Calculated properties

At the GGA-PBEsol level, B2 NiMn (under 5 GPa pressure) shows a bare c-axis plasma frequency ω<sub>p</sub>,c of 5.679 eV, a mean ρ<sub>0</sub> × λ over crystal directions of 7.449 10⁻¹⁶ Ω m², a ρλ figure of merit for basal-plane transport of 7.457 10⁻¹⁶ Ω m² and a product of resistivity and electron mean free path along the c direction of 7.431 10⁻¹⁶ Ω m².
At the GGA-PBE level, rhombohedral PtCu<sub>2</sub>Co<sub>2</sub> (R3m) (remark: doubtful) shows a bare c-axis plasma frequency ω<sub>p</sub>,c of 5.308 eV.
At the GGA-PBE level, trigonal RhPt<sub>2</sub>Ni (P3m1) shows a bare c-axis plasma frequency ω<sub>p</sub>,c of 5.296 eV, a mean ρ<sub>0</sub> × λ over crystal directions of 5.067 10⁻¹⁶ Ω m², a ρλ figure of merit for basal-plane transport of 4.570 10⁻¹⁶ Ω m² and a product of resistivity and electron mean free path along the c direction of 6.473 10⁻¹⁶ Ω m².
At the GGA-PBE level, Co2NiCu (P-6m2) shows a bare c-axis plasma frequency ω<sub>p</sub>,c of 5.398 eV, a mean ρ<sub>0</sub> × λ over crystal directions of 7.114 10⁻¹⁶ Ω m², a ρλ figure of merit for basal-plane transport of 6.253 10⁻¹⁶ Ω m² and a product of resistivity and electron mean free path along the c direction of 9.816 10⁻¹⁶ Ω m².
At the GGA-PBE level, Al3N2Sb (P3m1) (remark: doubtful) shows a bare c-axis plasma frequency ω<sub>p</sub>,c of 0.912 eV and a product of resistivity and electron mean free path along the c direction of 150.1 10⁻¹⁶ Ω m².
According to GGA-PBEsol, RuCoNi2 (P-6m2) has a bare c-axis plasma frequency ω<sub>p</sub>,c of 4.746 eV, a mean ρ<sub>0</sub> × λ over crystal directions of 5.944 10⁻¹⁶ Ω m², a ρλ figure of merit for basal-plane transport of 5.420 10⁻¹⁶ Ω m² and a product of resistivity and electron mean free path along the c direction of 7.370 10⁻¹⁶ Ω m².
According to GGA-PBEsol, NbTiN2 (R3m) (on the lattice of HfTiN2) (remark: doubtful) has a bare c-axis plasma frequency ω<sub>p</sub>,c of 4.568 eV. In experiments on Ti0.5Nb0.5N (alloy, Fm-3m), the plasma energy is 8.67 eV (film, ellipsometry).
According to GGA-PBE, tetragonal FeCo<sub>2</sub>Ni (P4mm) (using the FeCo<sub>2</sub>Pd cell parameters) has a bare c-axis plasma frequency ω<sub>p</sub>,c of 5.397 eV, a mean ρ<sub>0</sub> × λ over crystal directions of 7.614 10⁻¹⁶ Ω m², a ρλ figure of merit for basal-plane transport of 6.407 10⁻¹⁶ Ω m² and a product of resistivity and electron mean free path along the c direction of 12.21 10⁻¹⁶ Ω m².
According to PBE+D3(BJ), rhombohedral VSe<sub>2</sub> (R-3m) (remark: doubtful) has a bare c-axis plasma frequency ω<sub>p</sub>,c of 1.309 eV.
At the GGA-PBE level, trigonal RuCo (P-3m1) (using the RuRh cell parameters) shows a bare c-axis plasma frequency ω<sub>p</sub>,c of 5.834 eV, a mean ρ<sub>0</sub> × λ over crystal directions of 6.245 10⁻¹⁶ Ω m², a ρλ figure of merit for basal-plane transport of 6.547 10⁻¹⁶ Ω m² and a product of resistivity and electron mean free path along the c direction of 5.717 10⁻¹⁶ Ω m².
At the GGA-PBEsol level, trigonal NiRhCo<sub>2</sub> (P3m1) (using the RuRhCo<sub>2</sub> cell parameters) shows a bare c-axis plasma frequency ω<sub>p</sub>,c of 4.450 eV, a mean ρ<sub>0</sub> × λ over crystal directions of 7.065 10⁻¹⁶ Ω m², a ρλ figure of merit for basal-plane transport of 6.166 10⁻¹⁶ Ω m² and a product of resistivity and electron mean free path along the c direction of 9.970 10⁻¹⁶ Ω m².
At the GGA-PBEsol level, CoCuIn2 (P4/mmm) (remark: not the ground state) shows a bare c-axis plasma frequency ω<sub>p</sub>,c of 5.365 eV, a mean ρ<sub>0</sub> × λ over crystal directions of 12.57 10⁻¹⁶ Ω m², a ρλ figure of merit for basal-plane transport of 12.41 10⁻¹⁶ Ω m² and a product of resistivity and electron mean free path along the c direction of 12.91 10⁻¹⁶ Ω m².
According to GGA-PBEsol, trigonal FePtNi (P3m1) has a bare c-axis plasma frequency ω<sub>p</sub>,c of 5.167 eV, a mean ρ<sub>0</sub> × λ over crystal directions of 6.733 10⁻¹⁶ Ω m², a ρλ figure of merit for basal-plane transport of 5.605 10⁻¹⁶ Ω m² and a product of resistivity and electron mean free path along the c direction of 11.27 10⁻¹⁶ Ω m².
According to GGA-PBE, hexagonal PtNi<sub>2</sub>Cu (P-6m2) has a bare c-axis plasma frequency ω<sub>p</sub>,c of 4.642 eV, a mean ρ<sub>0</sub> × λ over crystal directions of 7.258 10⁻¹⁶ Ω m², a ρλ figure of merit for basal-plane transport of 6.399 10⁻¹⁶ Ω m² and a product of resistivity and electron mean free path along the c direction of 9.921 10⁻¹⁶ Ω m².